Q: What does r²SCAN give for MgPb4S4Se (C2/m)?
A: The volume is 26 Å³ per atom.

Q: What does HSE give for a neutral Mo vacancy (site 2 of 2) in TiMo3Te8 (P-6m2) (36-atom cell, from the pure elements) (remark: doubtful: it includes the strain energy of another functional's geometry)?
A: The defect formation energy is 4.5 eV.

Task: estimate the PBEsol+DMFT result for MnBi2Te4 (P-1) (remark: not the ground state).
Answer: largest lasting moment of a d shell in the paramagnet 4.712 μB and largest instantaneous moment of a d shell 4.744 μB

Q: What does GGA-PBEsol give for IrCoGe4 (P4/mmm)?
A: The energy of formation is -0.2 eV per atom.

Task: estimate the r²SCAN result for Pd7PtGe4Si4 (Cm) (short dopant–dopant distance).
Answer: shortest distance between the two Pt atoms 3.011 Å

Task: estimate the r²SCAN result for substitutional Se on the S site (next to 2 Te and 1 Zr) in a sheet of ZrTeS4 (on 1 of 48 sublattice sites) (remark: doubtful: the cells may differ in a second way, such as a distortion that only some of them made, so their differences needn't come from the stated change).
Answer: ionization potential 6.3 eV

Q: What does r²SCAN give for the (111) surface of L12 Pt3In (Pm-3m) (6.9 Å film)?
A: The mean distance to the nearest neighbour is 2.790 Å, the distance between the film's outermost nuclei is 4.973 Å and the shortest distance between two atoms is 2.777 Å.

Task: estimate the GGA-PBEsol result for a neutral Sn-on-P antisite defect in Sr4SnP (P4/mmm) (24-atom host supercell, chemical potentials taken from the elemental phases).
Answer: defect formation energy 1.0 eV

Q: What does PET-OMat-S (machine-learned potential) give for the (100) surface of Zr2TiGa2 (P4/mbm) (10.5 Å film)?
A: The surface energy is 2.0 J/m².

Task: estimate the GGA-PBEsol result for a neutral vacant Sc site in Na2YScSe4 (P2/m) (simulation box of 32 atoms) (remark: doubtful: the moment doesn't fit the electron count, so bands are partly filled on this k-mesh).
Answer: net spin moment of the cell 0.697 μB and largest spin moment on one atom 0.060 μB

Task: estimate the DFT-LDA result for SrAg2GeS4 (I222) (remark: doubtful: it includes the strain energy of another functional's geometry).
Answer: energy of formation -0.8 eV per atom

Task: estimate the GGA-PBEsol result for the (100) In4SbTe3 surface (I4/mmm) (9.2 Å thick film) (remark: doubtful).
Answer: density of states within about 0.2 eV of the Fermi level 0.393 states/eV per atom

Q: What does MACE-MPA-0 (machine-learned potential) give for the (100) surface of Rh6CoPt2 (C2/m) (5.4 Å film)?
A: The surface energy is 2.3 J/m².

Q: What does PET-OMat-S (machine-learned potential) give for PdZnIn4 (P4/mmm)?
A: The volume is 24 Å³ per atom.

Q: What does MS-PBEl give for substitutional S on the Se site in Ti3NSe (Cmcm) (on 1 of 6 sublattice sites)?
A: The density of states within about 0.4 eV of the Fermi level is 0.579 states/eV per atom.

Q: What does HSE give for Pt4Ni4Ga (I4/mmm)?
A: The density of states within about 0.2 eV of the Fermi level is 0.340 states/eV per atom, the spin polarisation near the Fermi level is -41.46 % and the largest spin moment on one atom is 1.001 μB.

Task: estimate the r²SCAN result for substitutional Sn on the Al site (12-fold site) in IrCuAl2 (Cmme) (on 1 of 24 sublattice sites).
Answer: density of states within about 0.4 eV of the Fermi level 0.135 states/eV per atom

Task: estimate the GGA-PBEsol result for a neutral vacant In site (5-fold site) in Sr2CaPd4In3 (P-4m2) (30-atom host supercell, chemical potentials taken from the elemental phases) (remark: doubtful: it relaxed to a cell whose proportions differ from the given one's by over 8%).
Answer: defect formation energy 1.3 eV

Q: What does PET-MAD-S 1.6 (machine-learned potential) give for the (11-20) Ta2NbWC3 surface (R3m) (4.6 Å thick film)?
A: The surface energy is 3.5 J/m².

Task: estimate the N12 result for La3CoBi (R-3m).
Answer: density of states within about 0.4 eV of the Fermi level 1.013 states/eV per atom

Q: What does DFT-LDA give for GdP (Fm-3m)?
A: The net moment is 3.5 μB per atom.

Task: estimate the GGA-PBEsol result for substitutional Pt on the Ni site in beta1-Ni3Si (on 1 of 24 sublattice sites).
Answer: density of states within about 0.4 eV of the Fermi level 0.618 states/eV per atom

Q: What does optB88-vdW give for the (101) HfTa2Ge2 surface (P4/mbm) (12.5 Å thick film)?
A: The density of states within about 0.2 eV of the Fermi level is 0.474 states/eV per atom.

Task: estimate the r2SCAN+SOC result for the (0001) YLuO3 surface (R-3) (9.9 Å thick film).
Answer: surface energy 1.6 J/m²

Q: What does r2SCAN+rVV10 give for orthorhombic SnSe (Pnma)?
A: The lattice constant a is 11.59 Å, the lattice constant b is 4.126 Å and the lattice constant c is 4.566 Å.
Measurements on it find a = 11.48 Å (orthorhombic Pnma, Pnma setting, powder X-ray diffraction, on the paper's own axes).

Task: estimate the BEEF-vdW result for the (001) Hf2N surface (Pnnm) (6.4 Å thick film).
Answer: density of states within about 0.2 eV of the Fermi level 0.854 states/eV per atom

Q: What does r²SCAN give for the (110) Rb2PdF3Cl surface (Amm2) (5.3 Å thick film)?
A: The ionization potential is 5.0 eV.

Task: estimate the r²SCAN result for substitutional P on the As site in Ca2ZnNAs (P4/mmm) (with 12.5% phosphorus).
Answer: density of states within about 0.4 eV of the Fermi level 0.089 states/eV per atom

Q: What does HISS give for the (11-20) Rb2NaMnH6 surface (P-3m1) (5.9 Å thick film)?
A: The net moment is 0.2 μB per atom.

Task: estimate the HSE result for the (100) Fr2MoOCl5 surface (I4mm) (14.5 Å thick film).
Answer: calculated band gap 2.6 eV

Q: What does HSE give for GaAl2B2N5 (Imm2)?
A: The calculated widest gap near the Fermi level is 4.001 eV and the calculated gap between filled and empty levels is 4.001 eV.

Q: What does r²SCAN give for ordered CaNbSn0.5Ge0.5 (Cmcm)?
A: The density is 5.394 g/cm³, the mean distance to the nearest neighbour is 2.901 Å, the lattice constant a is 5.820 Å, the lattice constant b is 16.61 Å, the lattice constant c is 5.827 Å and the mean distance from Ge to its 9 nearest neighbours is 3.000 Å.